First-principles data

crystal; space group; case; functional; remark; result; lab value
tetragonal TiYSi; P4/nmm, tetragonal; (100) face, 8.1 Å slab; BLYP; doubtful; E_vac − E_F 2.52 eV; -
Si2CGe; R3m; -; PBE; -; electronic density of states near the Fermi level (within about 0.4 eV) 0.215 states/eV per atom; -
tetragonal SnPbTe2; P4/mmm, tetragonal; (110) face, 9.6 Å slab; LDA; -; valence band maximum below the vacuum level 4.47 eV; -
tetragonal SnPb4Se5; I4/mmm, tetragonal; (100) face, 4.3 Å slab; PBE; -; conduction band minimum below the vacuum level 3.37 eV; -
InGaAl2O6; Cm; -; PBEsol; -; "direction-averaged hole mass m_h (harmonic mean) 2.634 m0; mixing energy relative to GaAlO3 and InAlO3 in the Cm structure -26.77 meV atom⁻¹"; -
monoclinic GeSiN2O; P21, monoclinic; (001) face, 19.2 Å slab; HSE06; -; calculated band gap 4.28 eV; -
GeS2; -; In substitutional on Ge in a sheet, 8.33% In doping; PBEsol; -; "thickness between the outermost atoms 3.148 Å; mean dopant–neighbour distance over the 4 closest atoms 2.467 Å; relative change in area per atom 0.599 %"; -
cubic AgSe; F-43m, cubic; (110) face, 19.0 Å slab; r²SCAN+D3(BJ); -; electronic density of states near the Fermi level (within about 0.2 eV) 0.851 states/eV per atom; -
rhombohedral Nb4LiNa3N8; R-3m, rhombohedral; -; MACE-MPA-0 (machine-learned potential); -; E_form -0.80 eV/atom; -
zinc-blende CdS; F-43m; (110) surface, 18.5 Å film; PBE; -; valence band maximum below the vacuum level 5.96 eV; CdS (phase not stated): ionisation energy 6.7 eV (single crystal, (110) face, 1x1 surface)
KNa2CoF6; Fm-3m; -; PBE+U; -; largest local magnetic moment (spin contribution) 3.237 μ_B; -
WSe2; -; Nb substituting for W in a sheet, 14.3% Nb; r²SCAN; doubtful: the moment doesn't fit the electron count, so bands are partly filled on this k-mesh; "total magnetization of the cell 0.556 μ_B; largest local magnetic moment (spin contribution) 0.109 μ_B"; -
rhombohedral Sb2Se3; R-3m, rhombohedral; -; MACE-MPA-0+D3(BJ) (machine-learned potential); -; cell volume per atom 26.1 Å³/atom; Sb2Se3 (Pnma): volume 26.92 Å³/atom (diffraction)
InAlO3; P63/mmc; N substituting for O (4-fold site), 1 in 18; r²SCAN; -; "a-axis lattice constant 3.255 Å; c-axis lattice parameter 11.95 Å; average distance from the impurity site to its closest neighbour 1.907 Å; volume change per atom 0.620 %"; -
trigonal MoWTaP3; P3m1, trigonal; neutral native Ta interstitial, 24-atom supercell, elemental reference states; WC; doubtful: it includes the strain energy of another functional's geometry; energy of formation 6.55 eV; -
trigonal Se; P3121, trigonal; neutral Se vacancy, 27-atom supercell, elemental reference states; LDA; -; energy of formation 1.24 eV; -
rhombohedral LaNaO2; R-3m, rhombohedral; (11-20) face, 7.3 Å slab; PBEsol; -; "mean NN distance 2.265 Å; film thickness measured between the outermost atomic centers 5.369 Å; shortest nearest-neighbor distance 2.253 Å"; -
CoNi3GeSi3; Pm; neutral Ge vacancy, 32-atom cell, from the pure elements; PET-OMat-S (machine-learned potential); -; energy of formation 1.71 eV; -
monoclinic Al2Cu3; C2/m, monoclinic; (001) face, 15.5 Å slab; LDA; -; electronic density of states near the Fermi level (within about 0.2 eV) 0.294 states/eV per atom; -
CsCl-type CoFe; -; -; LDA; doubtful: it includes the strain energy of another functional's geometry; mixing energy relative to Fe and Co in the Im-3m structure -93.62 meV atom⁻¹; -
hexagonal NbSi2; -; (0001) face, 8.8 Å slab; PET-OMat-S (machine-learned potential); -; E_surf 1.87 J/m2; -
InSb; -; neutral Sb-site vacancy, supercell size: 32 atoms; PBE; -; "mean outward NN displacement Δr around the defect -0.095 Å; greatest distance moved by any host atom 0.717 Å"; -
MoNbS2Se2; P3m1; neutral Nb-on-Mo antisite, 24-atom cell, from the pure elements; PBE+D3(BJ); -; energy of formation -0.59 eV; -
NiCu5; C2/m; (010) surface, 11.3 Å film; PBEsol; doubtful; electronic density of states near the Fermi level (within about 0.2 eV) 0.408 states/eV per atom; -